{"formula": "Ru-Rh-Ni compound Ru4RhNi", "sg": "#156", "case": "under 2.5 GPa pressure", "xc": "HSE06 hybrid DFT", "average volume per atom [Å3/atom]": 12.8}
{"formula": "C4O2S4", "sg": "#14", "case": "under 1.5 GPa pressure", "experiment": "C4O2S4 (P21/c) at ambient pressure: volume 17.27 Å³/atom (293 K, diffraction)", "xc": "r²SCAN+D3(BJ)", "average volume per atom [Å3/atom]": 15.2}
{"formula": "Hf4GaGeSi2", "sg": "#187", "xc": "PET-MAD-S 1.6 (machine-learned potential)", "average volume per atom [Å3/atom]": 19.7}
{"formula": "CI4", "sg": "#43", "xc": "r²SCAN+D3(BJ)", "average volume per atom [Å3/atom]": 39.0}
{"formula": "Ag-Pt-Cu-Al compound AgPtCuAl5", "sg": "#99", "xc": "GGA-PBEsol", "average volume per atom [Å3/atom]": 15.0}
{"formula": "Hf2PtS2Se4", "sg": "#8", "xc": "r²SCAN+D3(BJ)", "average volume per atom [Å3/atom]": 23.2}
{"formula": "La-Ag-Zn-Au compound La10Ag8ZnAu", "sg": "#139", "xc": "GGA-PBEsol", "average volume per atom [Å3/atom]": 26.2}
{"formula": "Al-Nb-Mo compound Al3NbMo4", "sg": "#123", "xc": "PET-OMat-S (machine-learned potential)", "average volume per atom [Å3/atom]": 15.9}
{"formula": "SrPbH6 (strontium lead hydride)", "sg": "#148", "xc": "r2SCAN meta-GGA", "average volume per atom [Å3/atom]": 11.9}
{"formula": "MAX-phase Ta2GaC", "xc": "optB88-vdW", "average volume per atom [Å3/atom]": 14.4}
{"formula": "Ti-Hf-Ni-Pt compound TiHf5NiPt", "sg": "#25", "xc": "SevenNet-0 (machine-learned potential)", "average volume per atom [Å3/atom]": 18.6}
{"formula": "Mg-Pt-Al compound MgPt2Al", "sg": "#123", "case": "+0.5% [001] uniaxial strain", "xc": "LAK", "average volume per atom [Å3/atom]": 15.2}
{"formula": "Co-Ni compound Co3Ni", "sg": "#187", "case": "+0.5% equibiaxial strain in (0001)", "xc": "MEAM (force field)", "average volume per atom [Å3/atom]": 11.1}
{"formula": "TaNb2Si6", "sg": "C222", "xc": "PET-MAD-S 1.6 (machine-learned potential)", "average volume per atom [Å3/atom]": 14.4}
{"formula": "Ti2FeIr2PdZnGa", "sg": "#24", "case": "-2.4% [100] uniaxial strain", "xc": "r2SCAN meta-GGA", "average volume per atom [Å3/atom]": 13.8}
{"formula": "cubic antiperovskite Ca3GeO", "sg": "#221", "experiment": "volume 21.14 Å³/atom (diffraction)", "xc": "GGA-PBEsol", "average volume per atom [Å3/atom]": 20.5}
{"formula": "MoCo3Si4 (molybdenum cobalt silicide)", "sg": "#146", "xc": "GFN1-xTB (tight binding)", "average volume per atom [Å3/atom]": 13.0}
{"formula": "Zr2GeC MAX phase", "case": "+1.5% equibiaxial strain in (0001)", "xc": "r2SCAN meta-GGA", "average volume per atom [Å3/atom]": 16.9}
{"formula": "Pb2ZnS3", "sg": "Amm2", "xc": "SevenNet-0 (machine-learned potential)", "average volume per atom [Å3/atom]": 25.2}
{"formula": "Zr2Mo3Ni", "sg": "R-3m", "xc": "BEEF-vdW", "average volume per atom [Å3/atom]": 17.4}
{"formula": "LaPS", "sg": "#62", "case": "-1.5% [100] uniaxial strain", "xc": "r2SCAN meta-GGA", "average volume per atom [Å3/atom]": 23.1}
{"formula": "Ag2CdGeTe4", "sg": "#121", "case": "-4.5% [100] uniaxial strain", "xc": "r2SCAN meta-GGA", "average volume per atom [Å3/atom]": 32.0}
{"formula": "Ti-V-Mo-Co compound Ti3V3MoCo", "sg": "#148", "xc": "MACE-MPA-0 (machine-learned potential)", "average volume per atom [Å3/atom]": 14.2}
{"formula": "InAl4AsPSb3", "sg": "Cm", "xc": "MACE-MPA-0 (machine-learned potential)", "average volume per atom [Å3/atom]": 27.2}
{"formula": "Co3Ge (cobalt germanide)", "sg": "#63", "case": "opposite spins on successive (001) layers", "xc": "SOGGA11", "average volume per atom [Å3/atom]": 11.9}
{"formula": "CdHg4SeTe4", "sg": "Imm2", "xc": "SOGGA", "average volume per atom [Å3/atom]": 32.9}
{"formula": "Pb2Si2CGe3", "sg": "#35", "xc": "DFT-LDA", "average volume per atom [Å3/atom]": 22.3}
{"formula": "KCdCrBr6", "sg": "P312", "case": "+1% biaxial strain in the (0001) plane", "xc": "HSE06 hybrid DFT", "average volume per atom [Å3/atom]": 33.9}
{"formula": "Li4Ba2SrCaP4", "sg": "#12", "case": "-0.75% [100] uniaxial strain", "xc": "PET-OMat-S (machine-learned potential)", "average volume per atom [Å3/atom]": 23.1}
{"formula": "Cs2InCrCl6", "sg": "Fm-3m", "xc": "DFT-LDA", "remark": "not the ground state", "average volume per atom [Å3/atom]": 27.0}
{"formula": "SnPb3S2SeTe", "sg": "#107", "xc": "r2SCAN meta-GGA", "average volume per atom [Å3/atom]": 29.5}
{"formula": "NbNi8", "sg": "I4/mmm", "case": "-0.75% biaxial strain in the (100) plane", "xc": "SevenNet-l3i5 (machine-learned potential)", "average volume per atom [Å3/atom]": 11.4}